Calculations on MgAl2O4 spinel (temperature: 300) with Boltzmann equation in PET-MAD, on a structure that the potential relaxed and DFT didn't yield an average lattice thermal conductivity at 300 K from the Boltzmann transport equation with a machine-learned potential of 33.57 W/m·K, a lattice thermal conductivity (LTC) along the highest-LTC direction, MLFF-based BTE, 300 K of 33.57 W/m·K, a smallest principal value of the MLIP-based BTE lattice thermal conductivity tensor at 300 K of 33.57 W/m·K, a max-to-min anisotropy ratio of the phonon thermal conductivity at 300 K from BTE calculations with a machine-learned force field of 1.00, an isotropic average of κl at 300 K in the absence of isotopic disorder (MLFF-based Boltzmann transport calculation) of 34.02 W/m·K and an average phonon broadening relative to mode frequency at 300 K from the BTE with a machine-learning force field of 0.79 %. In experiments on it, the thermal conductivity is 15.1 W/(m K) (spinel, ceramic).

With Boltzmann equation in PET-MAD, on a structure that the potential relaxed and DFT didn't, we obtain for LaZnAsO in P4/nmm (temperature: 300, grain: 20) an average lattice thermal conductivity at 300 K from the Boltzmann transport equation with a machine-learned potential of 6.12 W/m·K, a lattice thermal conductivity (LTC) along the highest-LTC direction, MLFF-based BTE, 300 K of 7.89 W/m·K, a smallest principal value of the MLIP-based BTE lattice thermal conductivity tensor at 300 K of 2.59 W/m·K, a max-to-min anisotropy ratio of the phonon thermal conductivity at 300 K from BTE calculations with a machine-learned force field of 3.05, an isotropic average of κl at 300 K in the absence of isotopic disorder (MLFF-based Boltzmann transport calculation) of 6.16 W/m·K and an average phonon broadening relative to mode frequency at 300 K from the BTE with a machine-learning force field of 2.18 %.

With Boltzmann equation in PET-OMAD, on a structure that the potential relaxed and DFT didn't, we obtain for Sn5Se7 in P2_1/m (temperature: 300) an average lattice thermal conductivity at 300 K from the Boltzmann transport equation with a machine-learned potential of 0.92 W/m·K, a lattice thermal conductivity (LTC) along the highest-LTC direction, MLFF-based BTE, 300 K of 1.53 W/m·K, a smallest principal value of the MLIP-based BTE lattice thermal conductivity tensor at 300 K of 0.44 W/m·K, a max-to-min anisotropy ratio of the phonon thermal conductivity at 300 K from BTE calculations with a machine-learned force field of 3.47, an isotropic average of κl at 300 K in the absence of isotopic disorder (MLFF-based Boltzmann transport calculation) of 0.92 W/m·K and an average phonon broadening relative to mode frequency at 300 K from the BTE with a machine-learning force field of 2.90 %.

With Boltzmann equation in PET-MAD, on a structure that the potential relaxed and DFT didn't, we obtain for Sc2CuSe in Pnma (temperature: 300) an average lattice thermal conductivity at 300 K from the Boltzmann transport equation with a machine-learned potential of 4.73 W/m·K, a lattice thermal conductivity (LTC) along the highest-LTC direction, MLFF-based BTE, 300 K of 5.66 W/m·K, a smallest principal value of the MLIP-based BTE lattice thermal conductivity tensor at 300 K of 3.47 W/m·K, a max-to-min anisotropy ratio of the phonon thermal conductivity at 300 K from BTE calculations with a machine-learned force field of 1.63, an isotropic average of κl at 300 K in the absence of isotopic disorder (MLFF-based Boltzmann transport calculation) of 4.80 W/m·K and an average phonon broadening relative to mode frequency at 300 K from the BTE with a machine-learning force field of 1.06 %.

With Boltzmann equation in PET-MAD, on a structure that the potential relaxed and DFT didn't, we obtain for Cu2CdGeS4 in Pmn2_1 (temperature: 300) an average lattice thermal conductivity at 300 K from the Boltzmann transport equation with a machine-learned potential of 3.65 W/m·K, a lattice thermal conductivity (LTC) along the highest-LTC direction, MLFF-based BTE, 300 K of 3.93 W/m·K, a smallest principal value of the MLIP-based BTE lattice thermal conductivity tensor at 300 K of 3.14 W/m·K, a max-to-min anisotropy ratio of the phonon thermal conductivity at 300 K from BTE calculations with a machine-learned force field of 1.25, an isotropic average of κl at 300 K in the absence of isotopic disorder (MLFF-based Boltzmann transport calculation) of 3.71 W/m·K and an average phonon broadening relative to mode frequency at 300 K from the BTE with a machine-learning force field of 3.00 %.

With Boltzmann equation in PET-MAD, on a structure that the potential relaxed and DFT didn't, we obtain for ordered Sr0.75Ca0.25O in Cmmm (temperature: 300, grain: 20) an average lattice thermal conductivity at 300 K from the Boltzmann transport equation with a machine-learned potential of 6.55 W/m·K, a lattice thermal conductivity (LTC) along the highest-LTC direction, MLFF-based BTE, 300 K of 6.72 W/m·K, a smallest principal value of the MLIP-based BTE lattice thermal conductivity tensor at 300 K of 6.38 W/m·K, a max-to-min anisotropy ratio of the phonon thermal conductivity at 300 K from BTE calculations with a machine-learned force field of 1.05, an isotropic average of κl at 300 K in the absence of isotopic disorder (MLFF-based Boltzmann transport calculation) of 6.57 W/m·K and an average phonon broadening relative to mode frequency at 300 K from the BTE with a machine-learning force field of 3.30 %.

With Boltzmann equation in PET-MAD, on a structure that the potential relaxed and DFT didn't, we obtain for scheelite-type SrMoO4 in I4_1/a (temperature: 300) an average lattice thermal conductivity at 300 K from the Boltzmann transport equation with a machine-learned potential of 3.77 W/m·K, a lattice thermal conductivity (LTC) along the highest-LTC direction, MLFF-based BTE, 300 K of 4.07 W/m·K, a smallest principal value of the MLIP-based BTE lattice thermal conductivity tensor at 300 K of 3.17 W/m·K, a max-to-min anisotropy ratio of the phonon thermal conductivity at 300 K from BTE calculations with a machine-learned force field of 1.28, an isotropic average of κl at 300 K in the absence of isotopic disorder (MLFF-based Boltzmann transport calculation) of 3.85 W/m·K and an average phonon broadening relative to mode frequency at 300 K from the BTE with a machine-learning force field of 2.21 %. In the lab, it shows a thermal conductivity of 4.2 W/(m K) (in the basal plane, 300 K).

With Boltzmann equation in PET-MAD, on a structure that the potential relaxed and DFT didn't, we obtain for InSb in F-43m (temperature: 300, grain: 20) an average lattice thermal conductivity at 300 K from the Boltzmann transport equation with a machine-learned potential of 16.45 W/m·K, a lattice thermal conductivity (LTC) along the highest-LTC direction, MLFF-based BTE, 300 K of 16.45 W/m·K, a smallest principal value of the MLIP-based BTE lattice thermal conductivity tensor at 300 K of 16.45 W/m·K, a max-to-min anisotropy ratio of the phonon thermal conductivity at 300 K from BTE calculations with a machine-learned force field of 1.00, an isotropic average of κl at 300 K in the absence of isotopic disorder (MLFF-based Boltzmann transport calculation) of 16.55 W/m·K and an average phonon broadening relative to mode frequency at 300 K from the BTE with a machine-learning force field of 0.98 %. In experiments on it, the thermal conductivity is 16 W/(m K) (sphalerite, 300 K).

Calculations on ZnSO3 in Pnma (temperature: 300) with Boltzmann equation in PET-MAD, on a structure that the potential relaxed and DFT didn't yield an average lattice thermal conductivity at 300 K from the Boltzmann transport equation with a machine-learned potential of 1.44 W/m·K, a lattice thermal conductivity (LTC) along the highest-LTC direction, MLFF-based BTE, 300 K of 1.71 W/m·K, a smallest principal value of the MLIP-based BTE lattice thermal conductivity tensor at 300 K of 1.29 W/m·K, a max-to-min anisotropy ratio of the phonon thermal conductivity at 300 K from BTE calculations with a machine-learned force field of 1.33, an isotropic average of κl at 300 K in the absence of isotopic disorder (MLFF-based Boltzmann transport calculation) of 1.44 W/m·K and an average phonon broadening relative to mode frequency at 300 K from the BTE with a machine-learning force field of 6.18 %.

With Boltzmann equation in PET-OMat, on a structure that the potential relaxed and DFT didn't, we obtain for NaGd2Se3 in C2/m (temperature: 300) (remark: without scattering by electrons or spins; metallic, and in good metals electrons carry most of the heat; the lattice part leaves out scattering by electrons, so may be too high) an average lattice thermal conductivity at 300 K from the Boltzmann transport equation with a machine-learned potential of 4.74 W/m·K, a lattice thermal conductivity (LTC) along the highest-LTC direction, MLFF-based BTE, 300 K of 5.44 W/m·K, a smallest principal value of the MLIP-based BTE lattice thermal conductivity tensor at 300 K of 3.97 W/m·K, a max-to-min anisotropy ratio of the phonon thermal conductivity at 300 K from BTE calculations with a machine-learned force field of 1.37, an isotropic average of κl at 300 K in the absence of isotopic disorder (MLFF-based Boltzmann transport calculation) of 4.82 W/m·K and an a-axis lattice thermal conductivity at 300 K (BTE, machine-learned potential) of 5.16 W/m·K.

With Boltzmann equation in PET-MAD, on a structure that the potential relaxed and DFT didn't, we obtain for α-SrSiO3 in C2/c (temperature: 300) an average lattice thermal conductivity at 300 K from the Boltzmann transport equation with a machine-learned potential of 2.55 W/m·K, a lattice thermal conductivity (LTC) along the highest-LTC direction, MLFF-based BTE, 300 K of 2.82 W/m·K, a smallest principal value of the MLIP-based BTE lattice thermal conductivity tensor at 300 K of 2.41 W/m·K, a max-to-min anisotropy ratio of the phonon thermal conductivity at 300 K from BTE calculations with a machine-learned force field of 1.17, an isotropic average of κl at 300 K in the absence of isotopic disorder (MLFF-based Boltzmann transport calculation) of 2.56 W/m·K and an average phonon broadening relative to mode frequency at 300 K from the BTE with a machine-learning force field of 2.23 %.

Calculations on Ag2InGaO4 in C2/m (temperature: 300) with Boltzmann equation in PET-MAD, on a structure that the potential relaxed and DFT didn't yield an average lattice thermal conductivity at 300 K from the Boltzmann transport equation with a machine-learned potential of 13.20 W/m·K, a lattice thermal conductivity (LTC) along the highest-LTC direction, MLFF-based BTE, 300 K of 20.38 W/m·K, a smallest principal value of the MLIP-based BTE lattice thermal conductivity tensor at 300 K of 9.42 W/m·K, a max-to-min anisotropy ratio of the phonon thermal conductivity at 300 K from BTE calculations with a machine-learned force field of 2.16, an isotropic average of κl at 300 K in the absence of isotopic disorder (MLFF-based Boltzmann transport calculation) of 13.29 W/m·K and an average phonon broadening relative to mode frequency at 300 K from the BTE with a machine-learning force field of 2.60 %.